First-principles data

As measured, GaN (P63mc) has a volume of 11.52 Å³/atom (diffraction). When GaN is calculated with GGA-PBEsol, the V/N is 11 Å³/atom.
We ran LDA on CsAgF2 [R-3m] and found that its V/N is 26 Å³/atom.
We ran PET-MAD-S 1.6 (machine-learned potential) on InAlN2 [Pmn21] (+1.6% uniaxial strain along [010]) and found that its V/N is 13 Å³/atom.
Experiment gives unstrained ZrTe (P-6m2) a volume of 23.68 Å³/atom (diffraction). We ran rVV10 on ZrTe [P4/nmm] (+2.4% biaxial strain in the (001) plane) and found that its V/N is 27 Å³/atom.
When V3Mo3Au2 [R32] is calculated with r²SCAN, the V/N is 15 Å³/atom.
When Ni6SnAs [P4/mmm] is calculated with PET-OMat-S (machine-learned potential), the V/N is 12 Å³/atom.
When AcAgOTe [P4/nmm] is calculated with r²SCAN, the V/N is 24 Å³/atom.
As measured, unstrained Cu2ZnSnS4 (I-4) has a volume of 20.02 Å³/atom (293 K, diffraction). When kesterite-type Cu2ZnSnS4 (-3% uniaxial strain along [001]) is calculated with vdW-DF-cx, the V/N is 20 Å³/atom.
We ran GGA-PBEsol on K2PdSe2 [Immm] and found that its V/N is 26 Å³/atom.
In the lab, unstrained SnS (Pnma) shows a volume of 24.54 Å³/atom (diffraction). When α-SnS [Pnma] (+1% biaxial strain in the (100) plane) is calculated with PET-OMat-S (machine-learned potential), the V/N is 26 Å³/atom.
We ran r²SCAN on SrSnV2O8 [P-3m1] (-3% biaxial strain in the (11-20) plane) and found that its V/N is 15 Å³/atom.
When Mg2HgZnS4 [P3m1] (at 4 GPa) is calculated with HISS, the V/N is 21 Å³/atom.